Task: estimate the LDA result for In3N4Y (Cmmm) (remark: without LO-TO splitting).
Answer: highest Γ-point phonon frequency 573 cm-1

Task: estimate the PET-OMat-S (machine-learned potential) result for Cd5Pt5Sr2 (P-6m2) (remark: without LO-TO splitting).
Answer: highest Γ-point phonon frequency 223 cm-1

Q: What does PET-OMAD-S (machine-learned potential) give for GeSi3VW (Amm2) (remark: without LO-TO splitting)?
A: The highest Γ-point phonon frequency is 407 cm-1.

Q: What does SevenNet-0 (machine-learned potential) give for RbSSeTi (Pmm2) (remark: without LO-TO splitting)?
A: The highest Γ-point phonon frequency is 304 cm-1.

Task: estimate the MACE-MPA-0+D3(BJ) (machine-learned potential) result for ordered Mg0.25Cd0.5Zn0.25S (P3m1) (remark: without LO-TO splitting).
Answer: highest Γ-point phonon frequency 358 cm-1

Task: estimate the PET-OMat-S+D3(BJ) (machine-learned potential) result for Bi3SSbTe5 (P1) (remark: without LO-TO splitting).
Answer: highest Γ-point phonon frequency 217 cm-1

Q: What does PBE give for Rb2TaCl6 (Fm-3m) (remark: without LO-TO splitting)?
A: The highest Γ-point phonon frequency is 328 cm-1.

Task: estimate the WC result for NaCl-type BrCs (remark: without LO-TO splitting).
Answer: highest Γ-point phonon frequency 70 cm-1
Measurements on BrCs (Pm-3m) find a highest zone-centre phonon of 76.39 cm⁻¹ (measured phonon dispersion).

Task: estimate the rev-vdW-DF2 result for CGe (P-6m2) (remark: without LO-TO splitting).
Answer: highest Γ-point phonon frequency 842 cm-1

Task: estimate the GFN1-xTB (tight binding) result for AlGaInP3 (P3m1) (remark: without LO-TO splitting).
Answer: highest Γ-point phonon frequency 379 cm-1

Task: estimate the MACE-MPA-0 (machine-learned potential) result for CoCu2Ni2 (I4/mmm) (remark: without LO-TO splitting).
Answer: highest Γ-point phonon frequency 256 cm-1

Q: What does PBE give for ordered Sc0.5In0.5N (P-3m1) (remark: without LO-TO splitting)?
A: The highest Γ-point phonon frequency is 607 cm-1.

Task: estimate the PBEsol result for ordered In0.5Ga0.5Se0.5Te0.5 (Fmmm) (remark: without LO-TO splitting).
Answer: highest Γ-point phonon frequency 248 cm-1

Task: estimate the WC result for ordered In0.5Ga0.5Sb (P3m1) (-1% equibiaxial strain in (0001)) (remark: without LO-TO splitting).
Answer: highest Γ-point phonon frequency 212 cm-1

Q: What does PBE+D3(BJ) give for ordered W0.5Mo0.5SSe (P-6m2) (+0.5% equibiaxial strain in (0001)) (remark: without LO-TO splitting)?
A: The highest Γ-point phonon frequency is 421 cm-1.

Task: estimate the GFN1-xTB (tight binding) result for β-Sn (I41/amd) (+2% biaxial strain in the (001) plane, other dimensions held) (remark: without LO-TO splitting).
Answer: highest Γ-point phonon frequency 192 cm-1
When Sn (β-Sn, I41/amd) is measured, the highest zone-centre phonon is 126.6 cm⁻¹ (Γ5 mode, zero-pressure value of fit to pressure data, Raman spectroscopy).

Task: estimate the optB88-vdW result for PbHgS2 (P3m1) (remark: without LO-TO splitting).
Answer: highest Γ-point phonon frequency 268 cm-1

Task: estimate the MACE-MPA-0 (machine-learned potential) result for 4H-Ge (remark: without LO-TO splitting).
Answer: highest Γ-point phonon frequency 275 cm-1
As measured, Ge (diamond type, Fd-3m) has a highest zone-centre phonon of 301 cm⁻¹ (Raman scattering).

Task: estimate the PET-MAD-S 1.6 (machine-learned potential) result for ordered CoGa0.5Al0.5 (P4/mmm) (+1.6% equibiaxial strain in (100)) (remark: without LO-TO splitting).
Answer: highest Γ-point phonon frequency 370 cm-1

Q: What does PBE give for alpha-ClCs (+1.5% equibiaxial strain in (001)) (remark: without LO-TO splitting)?
A: The highest Γ-point phonon frequency is 67 cm-1.
As measured, ClCs (Pm-3m) has a highest zone-centre phonon of 101 cm⁻¹ (film, far-infrared transmission).

Q: What does PET-OMat-S (machine-learned potential) give for Co4GaMn2Tl (R-3m) (remark: without LO-TO splitting)?
A: The highest Γ-point phonon frequency is 255 cm-1.

Q: What does PBE give for ordered Cd0.5Zn0.5S0.5Se0.5 (P3m1) (ε_biax = +1% in the (0001) plane, all other strains zero) (remark: without LO-TO splitting)?
A: The highest Γ-point phonon frequency is 273 cm-1.

Q: What does PET-OMat-S (machine-learned potential) give for CK4SeZn (R3m) (remark: without LO-TO splitting)?
A: The highest Γ-point phonon frequency is 657 cm-1.

Q: What does PBEsol give for CaTe (P63/mmc) (remark: without LO-TO splitting)?
A: The highest Γ-point phonon frequency is 251 cm-1.

Task: estimate the Stillinger-Weber (force field) result for ordered Cd0.5Hg0.5S (R3m) (+1% uniaxial strain parallel to [11-20]) (remark: without LO-TO splitting).
Answer: highest Γ-point phonon frequency 369 cm-1

Task: estimate the SevenNet-0 (machine-learned potential) result for B2 MnNi (Pm-3m) (remark: without LO-TO splitting).
Answer: highest Γ-point phonon frequency 209 cm-1

Q: What does r2SCAN give for AuF6Li (R-3) (+1.6% equibiaxial strain in (0001)) (remark: without LO-TO splitting)?
A: The highest Γ-point phonon frequency is 624 cm-1.

Task: estimate the PBE result for CTa (P-6m2) (constrained to the MoC lattice) (remark: without LO-TO splitting).
Answer: highest Γ-point phonon frequency 642 cm-1

Task: estimate the PET-OMat-S (machine-learned potential) result for Co9Ag2Cu (Pm) (remark: without LO-TO splitting).
Answer: highest Γ-point phonon frequency 280 cm-1

Q: What does PBEsol give for In3P2Sb (P3m1) (remark: without LO-TO splitting)?
A: The highest Γ-point phonon frequency is 310 cm-1.
In experiments on In3P2Sb (alloy, F-43m), the highest zone-centre phonon is 295 cm⁻¹ (film, room-temperature Raman scattering).

Task: estimate the PBEsol result for delafossite CuO2Y (R-3m) (remark: without LO-TO splitting).
Answer: highest Γ-point phonon frequency 674 cm-1

Q: What does PET-MAD-S 1.6 (machine-learned potential) give for Rb4PF (P-6m2) (remark: without LO-TO splitting)?
A: The highest Γ-point phonon frequency is 191 cm-1.